DFT results

Ge<sub>2</sub>Se<sub>3</sub>S, 2D form / LDA (remark: doubtful) / vacuum work function 6.0 eV
TiVGe<sub>4</sub> (F222, no. 22), (110) slab, 8.5 Å film / PBEsol / vacuum work function 4.1 eV
Ti<sub>3</sub>CN<sub>2</sub> (C2/m, no. 12), (100) slab, 13.5 Å film / LDA / vacuum work function 3.9 eV
H-phase Ti<sub>2</sub>AlN, (11-20) slab, 4.4 Å film / PBEsol / vacuum work function 3.7 eV
RuIr (R-3m, no. 166), (11-20) slab, 5.4 Å film / revPBE / vacuum work function 4.7 eV
InP, (001) film, about 14 Å thick, with B for the outermost In / PBE / vacuum work function 5.8 eV
TiSi, (010) film, about 7 Å thick, with Al for the outermost Si / HSE03 (remark: doubtful: this k-mesh is coarse for a metal) / vacuum work function 4.3 eV
orthorhombic tungsten ditelluride, 2D form, 3 layers / PBE+rVV10L / vacuum work function 4.4 eV [lab value: WTe2 (Pmn21): work function 4.9 eV ((001) face, laser ARPES)]
LuNiP (F-43m, no. 216), (110) slab, 6.1 Å film / PBE / vacuum work function 3.5 eV
VTaC2 (R-3m), (11-20) surface, 9.2 Å film / PBE / vacuum work function 4.1 eV
AuCuSn<sub>2</sub> (P-6m2, no. 187), (11-20) slab, 4.2 Å film / PBEsol / vacuum work function 4.4 eV
ScIrSi<sub>3</sub> (I4mm, no. 107), (100) slab, 8.1 Å film / PW91 / vacuum work function 4.4 eV
Ta<sub>3</sub>CN<sub>2</sub> (Amm2, no. 38), (010) slab, 13.7 Å film / PBE / vacuum work function 4.1 eV
HfZrSi<sub>2</sub> (Pmc2<sub>1</sub>, no. 26), (010) slab, 10.5 Å film / LDA / vacuum work function 4.1 eV
GaBP<sub>2</sub> (R3m, no. 160), (11-20) slab, 5.3 Å film / PBEsol / vacuum work function 5.2 eV
SnGe (R-3m, no. 166), (0001) slab, 21.2 Å film, hydrogen-capped / PBE+D3(BJ) / vacuum work function 4.5 eV
Si<sub>3</sub>C<sub>2</sub>Ge (I-4m2, no. 119), (100) slab, 8.1 Å film / PBEsol / vacuum work function 4.6 eV
Mn<sub>3</sub>Sn (P6<sub>3</sub>/mmc, no. 194), (0001) slab, 8.6 Å film / r2SCAN (remark: doubtful) / vacuum work function 4.1 eV
TaMoC<sub>2</sub> (Imm2, no. 44), (100) slab, 5.9 Å film / vdW-DF2 / vacuum work function 4.0 eV
TaWSe<sub>4</sub> (C2/m, no. 12), 2D form, 2 layers / rVV10 / vacuum work function 5.5 eV
dizirconium silicide (I4/mcm, no. 140), (101) slab, 10.3 Å film / AM05 / vacuum work function 2.9 eV
CuTiO<sub>2</sub> (R-3m, no. 166), (11-20) slab, 8.7 Å film / rev-vdW-DF2 / vacuum work function 3.6 eV
tantalum disilicide, (0001) slab, about 9 Å thick / PBEsol / vacuum work function 4.2 eV
LiFeP (P4/nmm, no. 129), (100) slab, 9.2 Å film / PBEsol (remark: doubtful) / vacuum work function 4.3 eV
cesium graphite (P6/mmm, no. 191), (10-10) slab, 12.9 Å film / PBEsol / vacuum work function 2.9 eV
MoAl<sub>5</sub> (P6<sub>3</sub>22, no. 182), (10-10) slab, 4.3 Å film / r2SCAN+rVV10 / vacuum work function 4.5 eV
Ag<sub>2</sub>PdO<sub>2</sub> (Immm, no. 71), (010) slab, 9.1 Å film / PBEsol / vacuum work function 4.9 eV
δ-hafnium nitride, (001) slab, 9.0 Å film / r2SCAN / vacuum work function 2.2 eV [lab value: HfN (Fm-3m): work function 3.7 eV]
germanium diselenide, (110) slab, about 7 Å thick / LDA / vacuum work function 4.8 eV
YTiSi (P4/nmm, no. 129), (100) slab, 8.1 Å film / BLYP (remark: doubtful) / vacuum work function 2.5 eV
Ta<sub>2</sub>VC<sub>3</sub> (I4/mmm, no. 139), (110) slab, 6.6 Å film / PBE / vacuum work function 3.7 eV
TiNbO4 (Imm2), (100) surface, 5.9 Å film / r2SCAN / vacuum work function 3.7 eV